Computed values

crystal, space group, case, functional, remark, result, measured
BaSe (barium selenide), "R3m, rhombohedral", -, HSE06, -, calculated band-gap energy 2.9 eV, "BaSe (NaCl type, Fm-3m): band gap = 3.42 eV (single crystal, 2 K, indirect, X conduction band to Gamma valence band)"
WZrTi2N4, "Pmm2, orthorhombic", -, SCAN, doubtful: it includes the strain energy of another functional's geometry, E_f -1.4 eV atom⁻¹, -
Sr2CuInO3S, "P4/nmm, tetragonal", +0.8% biaxial strain in the (001) plane, SevenNet-0 (machine-learned potential), without LO-TO splitting, maximum zone-center phonon frequency (no LO-TO splitting) 583 cm-1, -
Mg2LaZn2, "I4/mmm, tetragonal", "-3% biaxial strain in the (110) plane, other dimensions held", PBEsol, -, calculated band-gap energy 0.0 eV, -
CoSi2, I4/mcm, -, SevenNet-0 (machine-learned potential), -, mean atomic volume 12 Å3/atom, CoSi2 (Fm-3m): volume = 12.87 Å³/atom (diffraction)
CoCuIn3, P3m1, -, r2SCAN, -, basal-plane ρ_e-ph at 300 K 8.941 μΩ·cm; phonon-limited resistivity along the c axis at 300 K 16.65 μΩ·cm; total EPC strength λ 0.155; average distance an electron travels between collisions at 300 K 17.08 nm, -
CaMgIn2, Fm-3m, -, PET-OMAD-S (machine-learned potential), without LO-TO splitting, maximum zone-center phonon frequency (no LO-TO splitting) 184 cm-1, -
Ga2Se3 (gallium(III) selenide), "I41md, tetragonal", "+2.4% biaxial strain in the (001) plane, other dimensions held", r2SCAN, -, strain energy per atom 7.939 meV per atom; direction-averaged in-plane stress σ_ip (positive for tension) 1.786 GPa, -
Sr2Ag3In, "Cm, monoclinic", -, HSEsol+SOC, -, mean atomic volume 26 Å3/atom, -
TaNbCu3Al3, "P4mm, tetragonal", -3% biaxial strain in the (001) plane, HSE06, -, mean atomic volume 14 Å3/atom, -
CoAuSn4, "P4/mmm, tetragonal", -, PBEsol, -, resistivity ρ at 300 K 17 μΩ·cm, -
MgCd2ZnSe4, "Amm2, orthorhombic", -, r2SCAN, -, ρ 4.924 g/cc; mean nearest-neighbour distance 2.535 angstrom; cell parameter a 4.214 angstrom; unit cell dimension b 8.441 angstrom; c-axis lattice parameter 11.95 angstrom; mean distance d_avg of the 4 nearest atoms from the Se site 2.586 angstrom, -
PtSn2S3Se3, "P3m1, trigonal", -, rVV10, without LO-TO splitting, maximum zone-center phonon frequency (no LO-TO splitting) 299 cm-1, -
CuAl2Se3I, "Cm, monoclinic", at 4 GPa, HSE12s+SOC, -, calculated band-gap energy 2.5 eV, -
W2TiC2Si, "Cm, monoclinic", -, HSE06, doubtful: it includes the strain energy of another functional's geometry, E_f 0.0 eV atom⁻¹, -
HgSe (mercury selenide), "R3m, rhombohedral", on the lattice of CdSe, PBEsol, without LO-TO splitting, maximum zone-center phonon frequency (no LO-TO splitting) 184 cm-1, "unstrained HgSe (F-43m): highest zone-centre phonon = 133 cm⁻¹ (90 K, Raman scattering)"
MgSc2Al, Fm-3m, -, r2SCAN, -, bulk modulus B_0 68 GPa, -
ordered Si0.75Ge0.25O2, "Pmmm, orthorhombic", -, HSE06, -, calculated band-gap energy 6.3 eV, -
Ca3AlN, "Pm-3m, cubic", on the lattice of Ca3GaN, r2SCAN, without LO-TO splitting, maximum zone-center phonon frequency (no LO-TO splitting) 306 cm-1, -
Cd5HgTe6, P31m, -, PET-OMat-S (machine-learned potential), -, elastic stiffness constant C44 11.00 GPa; Voigt-Reuss-Hill Poisson ratio ν_VRH 0.323; polycrystalline P-wave velocity 2.917 km/s; shear sound speed (polycrystalline) 1.492 km/s; Debye temperature derived from elastic moduli 150.1 K, -
Ga4AlAs5, R3m, -, HSE06, -, calculated band-gap energy 1.5 eV, "Al0.2Ga0.8As (alloy, F-43m): band gap = 1.76 eV (film, low temperature, -400 mV bias, photocurrent onset)"
TiSiO4 (titanium orthosilicate), "I-4m2, tetragonal", -, MACE-MPA-0 (machine-learned potential), without LO-TO splitting, maximum zone-center phonon frequency (no LO-TO splitting) 776 cm-1, -
CoMoCu, "P4/nmm, tetragonal", -, EAM (force field), -, elastic stiffness constant C44 85.07 GPa; Voigt-Reuss-Hill Poisson ratio ν_VRH 0.327, -
ordered Mg0.8Cd0.2S, "I-4m2, tetragonal", -, PBEsol, -, refractive index difference n_e − n_o -0.011, -
epsilon-FeSi-type nickel monosilicide, -, +2.4% uniaxial strain along [001], HSE06, -, density of states N(E) averaged over approximately E_F ± 0.2 eV 0.178 states/eV per atom; strain energy per atom -0.791 meV per atom; uniaxial stress (tension positive) 0.601 GPa, -
TaH (tantalum monohydride), "Cccm, orthorhombic", -, r2SCAN+rVV10, -, calculated band-gap energy 0.0 eV, -
In5AlP4Sb2, P3m1, -, HSE06, -, calculated band-gap energy 0.0 eV, -
LiBa4CuC2O10, "I-42m, tetragonal", -0.75% uniaxial strain along [100], r2SCAN, -, minimum optical phonon frequency ω_min at the Γ point (imaginary modes negative) 59.52 cm-1, -
MnBi2, "Pnnm, orthorhombic", on the lattice of MnSb2, PBEsol, -, mean nearest-neighbour distance 2.562 angstrom; mean distance d_avg of the 3 nearest atoms from the Bi site 2.571 angstrom, -
Rb2AuLiSe2, "C2/m, monoclinic", -, r2SCAN, -, ρ 4.228 g/cc; mean nearest-neighbour distance 2.758 angstrom; cell parameter a 15.85 angstrom; unit cell dimension b 5.076 angstrom; c-axis lattice parameter 5.203 angstrom; conventional unit cell angle β 90.52 degrees, -
L12 TiPd3, -, "+1.5% biaxial strain in the (111) plane, other dimensions held", SevenNet-l3i5 (machine-learned potential), -, minimum optical phonon frequency ω_min at the Γ point (imaginary modes negative) -48.94 cm-1, -
B20 cobalt monosilicide, "P213, cubic", -2.4% uniaxial strain along [110], r2SCAN, -, strain energy per atom 6.805 meV per atom; uniaxial stress (tension positive) -8.756 GPa, -